| Crystal | Symmetry | Case | Method | Remark | Result | lab value |
|---|---|---|---|---|---|---|
| radium aluminum telluride (RaAl2Te4) | Cccm | - | r2SCAN+rVV10 | - | calculated band-gap energy 2.04 eV | - |
| delafossite AlCuO2 | R-3m | - | r2SCAN+U | - | shear modulus of elasticity 88.6 GPa; Young's modulus 230 GPa | - |
| O3-NiO2 | - | - | r2SCAN+U | - | volume 10.3 Å³/atom | - |
| cubic PdK2Br6 | - | - | r²SCAN | - | optical dielectric constant calculated with r2SCAN 5.16 | - |
| cesium iron hydride (CsFeH3) | P63/mmc | - | r²SCAN | the magnetic order is undecided | net magnetic moment μ 0.00 μB per atom | - |
| Mn4FeIr3N | P4/mmm | - | r²SCAN | - | volume 12.5 Å³/atom | - |
| chromium sulfide (Cr2S3) | C2/m | - | r²SCAN | - | ρ_calc 3.77 g/cm^3; cohesive energy 4.17 eV/atom | Cr2S3 (phase not stated): density = 3.77 g/cm³ (292 K), cohesive energy = 4.05 eV per atom (heats of formation) |
| orthorhombic Ca2Ge | - | - | r²SCAN | - | volume 27.7 Å³/atom | Ca2Ge (P63mc): volume = 31.39 Å³/atom (diffraction) |
| CeNb4Ru5 intermetallic | P4/m | - | r²SCAN | - | volume 16.7 Å³/atom | - |
| GeH3Br | P21/c | - | r2SCAN+D4 | - | formation energy -0.13 eV/atom | - |
| La4I9Br3 | P1 | - | PBEsol | - | ρ_calc 5.57 g/cm^3 | - |
| Co2CrBr6 | Pnnm | - | r2SCAN+U | - | energy by which the lowest altermagnetic ordering is favored over its best non-AM competitor 10.0 meV per magnetic atom; avg. altermagnetic splitting ΔE_avg 0.062 eV; maximum altermagnetic spin splitting 0.32 eV | - |
| sodium mercury vanadium oxide (NaHgVO4) | Cmcm | - | r²SCAN | - | volume 14.1 Å³/atom | - |
| MoSBr | F-43m | - | r²SCAN | - | ρ_calc 5.49 g/cm^3; decomposition energy (negative if stable) -24 meV per atom; cohesive energy 4.23 eV/atom | - |
| Eu2PI2 | P-3m1 | - | r2SCAN+U | - | divalent-to-trivalent valence transition energy 0.37 eV per ion; relative volume decrease for the 2+ → 3+ valence transition 11.0 % | - |
| sodium magnesium manganese oxide (Na2MgMnO4) | P2/m | - | r2SCAN+U | - | volume 10.1 Å³/atom | - |
| osmium palladium phosphide (Os4Pd2P3) | I4/mmm | - | r²SCAN | - | volume 14.7 Å³/atom | - |
| LuO3H3 | Cc | - | HSE06 | - | calculated smallest direct gap 6.51 eV | - |
| U2Cu3Al | P63/mmc | - | r²SCAN | - | ρ_calc 11.56 g/cm^3; decomposition energy (negative if stable) 75 meV per atom; cohesive energy 4.43 eV/atom; total density of states (TDOS) at EF 0.98 per eV per atom | density = 12.19 g/cm³ (MgZn2 type, pycnometry) |
| rubidium europium chloride (RbEuCl3) | Pnma | - | HSE06 | - | calculated smallest direct gap 3.28 eV | - |
| strontium titanium nitride (SrTiN2) | P4/nmm | - | derived from the RPA on formation and cohesion (on PBEsol's orbitals) | - | E_form(RPA) normalised by the number of N atoms -2.84 eV | - |
| Al2Li3Na3F12 garnet | - | - | r2SCAN+rVV10 | - | ρ_calc 2.88 g/cm^3; decomposition energy (negative if stable) 0 meV per atom; cohesive energy 4.80 eV/atom | density = 2.774 g/cm³ |
| Th3P4-type Zr3N4 | - | - | PBE | - | shear modulus of elasticity 112 GPa; Young's modulus 281 GPa | Zr3N4 (Pnma): Young's modulus = 171.5 GPa (film, mean of five paired hardness and modulus readings) |
| thallium copper gallium selenide (TlCu2GaSe4) | I-4 | - | HSE06 with spin-orbit coupling | - | calculated band-gap energy 0.34 eV | - |
| potassium nickel germanide (KNi2Ge2) | I4/mmm | ISPIN = 1 | r2SCAN+rVV10 | - | ρ_calc 5.10 g/cm^3; cohesive energy 3.93 eV/atom; total density of states (TDOS) at EF 0.536 per eV per atom | - |
| cobalt iron vanadium oxide (CoFeVO5) | C2/c | transition: Néel | r2SCAN+U fit to orders | - | Curie-Weiss temperature from energy mapping -343 K; magnon bandwidth from energy mapping 59 meV; magnon speed from a fit to the energies of magnetic configurations 18.0 km s⁻¹ | - |
| Cr2ReO6 | P42/mnm | - | r2SCAN+rVV10 | - | transport spin polarization for the optimal current direction 0.0 %; maximum altermagnetic spin splitting 0.00 eV; avg. altermagnetic splitting ΔE_avg 0.000 eV; energy by which the lowest altermagnetic ordering is favored over its best non-AM competitor -13.2 meV per magnetic atom | - |
| Be4GeO6 | C222 | - | a learned potential, on a structure that the potential relaxed and DFT didn't | - | MLIP-relaxed volume (no DFT relaxation) 8.08 Å³/atom; MLIP formation energy (MLIP-relaxed structure, no DFT relaxation) -2.755 eV/atom; MLP-predicted formation energy with respect to competing phases for a structure relaxed by the MLP only, without DFT 88 meV per atom | - |
| cesium copper oxide (Cs3CuO3) | P63/m | - | r2SCAN+rVV10 | - | volume 25.4 Å³/atom | - |
| Ta3I6Br | I4/m | - | r2SCAN+rVV10 | - | net magnetic moment μ 0.00 μB per atom | - |
| potassium nickel fluoride (K3NiF6) | P4/m | - | r2SCAN+U | - | ρ_calc 3.04 g/cm^3; decomposition energy (negative if stable) 16 meV per atom | - |
| ruthenium osmium vanadium oxide (RuOsVO6) | P42nm | - | r²SCAN | - | bulk modulus B 266 GPa | - |